| Formula | Symmetry | System | experiment | Functional | Remark | top zone-centre optical mode [cm^-1] |
|---|---|---|---|---|---|---|
| CaCl4 | P-1 | on the lattice of SrCl4 | - | GGA-PBEsol | without LO-TO splitting | 356 |
| Ta4V2C3 | P3m1 | - | - | PET-OMAD-S (machine-learned potential) | without LO-TO splitting | 677 |
| tetragonal ordered Mg$_{0.75}$Hg$_{0.25}$O | P4/nmm | - | - | SevenNet-0 (machine-learned potential) | without LO-TO splitting | 586 |
| orthorhombic CuSiSO$_{2}$ | Pmc2$_{1}$ | at p = 1 GPa | - | rVV10 | without LO-TO splitting | 904 |
| BaPt2Zn2 | I4/mmm | - | - | r²SCAN | without LO-TO splitting | 169 |
| cubic Ca$_{6}$Si$_{2}$O | Fm$\bar{3}$m | - | - | GGA-PBEsol | without LO-TO splitting | 360 |
| HgSe | R3m | - | HgSe (F-43m): highest zone-centre phonon 133 cm⁻¹ (90 K, Raman scattering) | GGA-PBEsol | without LO-TO splitting | 172 |
| α-rhombohedral B | - | - | - | r²SCAN | without LO-TO splitting | 1190 |
| orthorhombic AuPd$_{4}$ | Immm | - | - | EAM (force field) | without LO-TO splitting | 193 |
| trigonal CaSrNBr | P$\bar{3}$m1 | constrained to the SrCaNI lattice | - | SG4 | without LO-TO splitting | 422 |
| orthorhombic Zn$_{4}$YSr | Immm | - | - | HSE | without LO-TO splitting | 175 |
| Ti3CoIr2Al6 | Cmmm | - | - | PET-OMAD-S (machine-learned potential) | without LO-TO splitting | 355 |
| orthorhombic SnCaSSe | Pmm2 | - | - | GGA-PBEsol | without LO-TO splitting | 201 |
| GaBr2I | P-1 | at 2 GPa | - | rVV10 | without LO-TO splitting | 295 |
| hexagonal W$_{2}$N | P6$_{3}$/mmc | - | - | GGA-PBEsol | without LO-TO splitting | 579 |
| rhombohedral AgNO$_{3}$ | R$\bar{3}$c | - | - | GGA-PBEsol | without LO-TO splitting | 1308 |
| trigonal TiV$_{2}$SiC$_{4}$ | P3m1 | constrained to the Ta$_{2}$TiSiC$_{4}$ lattice | - | PET-OMAD-S (machine-learned potential) | without LO-TO splitting | 637 |
| bismite (Bi$_{2}$O$_{3}$) | - | (001) biaxial strain, ε = +1.6% | - | GGA-PBEsol | without LO-TO splitting | 521 |
| trigonal Mg$_{2}$H$_{2}$O$_{3}$ | P$\bar{3}$m1 | -3% uniaxial strain parallel to [11$\bar{2}$0] | - | r2SCAN+D3(BJ) | without LO-TO splitting | 3896 |
| Sc2Ge | P-3m1 | - | - | r2SCAN+D3(BJ) | without LO-TO splitting | 238 |
| orthorhombic MoHf$_{2}$Si$_{6}$ | C222 | - | - | GGA-PBEsol | without LO-TO splitting | 399 |
| monoclinic ordered Mg$_{0.5}$Zn$_{0.5}$GeAs$_{2}$ | Pc | - | - | PET-OMat-S (machine-learned potential) | without LO-TO splitting | 292 |
| Ga3AlN3Sb | Cm | - | - | GGA-PBEsol | without LO-TO splitting | 601 |
| cubic InCuPdHf | F$\bar{4}$3m | (110) biaxial strain, ε = +4.5% | - | r²SCAN | without LO-TO splitting | 170 |
| rhombohedral InYSc$_{6}$O$_{12}$ | R$\bar{3}$ | - | - | HSE | without LO-TO splitting | 669 |
| trigonal Mn$_{2}$OSe | P3m1 | at p = 1 GPa | - | N12 | without LO-TO splitting | 600 |
| tetragonal NbTiLa$_{2}$Ge$_{2}$ | P$\bar{4}$m2 | (001) biaxial strain, ε = +1% | - | MACE-MPA-0 (machine-learned potential) | without LO-TO splitting | 192 |
| tetragonal ordered Sn$_{0.8}$Ge$_{0.2}$Te | I4 | sheared by +1.12% between the [100] and [001] axes | - | PET-OMat-S (machine-learned potential) | doubtful: the cells may differ in a second way, such as a distortion that only some of them made, so their differences needn't come from the stated change; without LO-TO splitting | 129 |
| Hf2V2C3N | Pmmm | - | - | GGA-PBEsol | without LO-TO splitting | 813 |
| rhombohedral SnPbTe$_{2}$ | R3m | - | Pb0.5Sn0.5Te (alloy, cubic rocksalt, Fm-3m): highest zone-centre phonon 41.13 cm⁻¹ (300 K, inelastic neutron scattering) | DFT-LDA | without LO-TO splitting | 140 |
| monoclinic ordered BiSbSe$_{0.5}$S$_{0.5}$Te$_{2}$ | P2/m | - | - | r2SCAN+D3(BJ) | without LO-TO splitting | 187 |
| rhombohedral In$_{2}$Hf$_{2}$N | R$\bar{3}$m | at p = 12 GPa | - | PET-OMAD-S (machine-learned potential) | without LO-TO splitting | 570 |